First-principles data

rVV10 gives a two-dimensional (2D) nanosheet of Bi1 Sb1 Se1 Te2 (in-plane strain: +2%, biaxial) a calculated band gap of 0.5 eV.
LDA predicts that O2 Pb1 Sn1 (space group R3m) (biaxial ε∥ = -1.5%, (0001) plane) has a calculated band gap of 1.1 eV.
HSE06@PBE gives ordered Ga0.5Al1.5O3 (space group R3) (biaxial ε∥ = +1.2%, (0001) plane) a calculated band gap of 6.0 eV. As measured, Ga0.5Al1.5O3 (alloy, R-3c) has a band gap of 7.88 eV (film, XPS energy-loss onset).
r2SCAN+D3(BJ) gives As1 Ga1 In1 P1 (space group R3m) (biaxial ε∥ = +1%, (0001) plane) a calculated band gap of 0.3 eV.
PW91 gives rock-salt lithium iodide a calculated band gap of 4.3 eV. When it is measured, the band gap is 6.1 eV (rock salt, mostly low-temperature values).
HSEsol gives Ga1 O3 Sc1 (space group R32) (at 16 GPa) a calculated band gap of 5.9 eV.
PBE gives Al1 Nb1 O6 Pb2 (space group P4/mmm) (+2% uniaxial strain parallel to [110]) a calculated band gap of 0.9 eV.
PBEsol gives Ni1 Sn1 (space group Pm-3m) (at the lattice parameters of NiAl) a calculated band gap of 0.0 eV.
PBE gives ordered W0.75Mo0.25O3 (space group P4) a calculated band gap of 0.6 eV.
HSE06@PBE gives wurtzite silicon carbide (+2% biaxial strain in (0001), no Poisson relaxation) a calculated band gap of 3.4 eV. In the lab, unstrained SiC (2H, P63mc) shows a band gap of 3.2 eV.
WC predicts that Al3 Sn1 (space group Pm-3n) has a calculated band gap of 0.0 eV.
rSCAN predicts that Al1 O6 Sc3 (space group R3) (at the lattice parameters of Ga3AlO6) has a calculated band gap of 5.2 eV.
GW (G0W0 from PBE) gives B2S2Te (space group I41md) a calculated band gap of 2.8 eV.
PBEsol predicts that PtCu3 (space group R-3m) has a calculated band gap of 0.0 eV. When PtCu3 (disordered fcc (A1), Fm-3m) is measured, the band gap is 0 eV (metallic, no gap).
GW (G0W0 from PBE) predicts that 2H-silicon (-0.5% uniaxial strain parallel to [1-100]) has a calculated band gap of 0.9 eV. Experiment gives unstrained Si (4H, P63/mmc) an optical gap of 1.2 eV (single crystal).
LDA predicts that C4 Si3 Ti1 (space group P3m1) has a calculated band gap of 1.0 eV.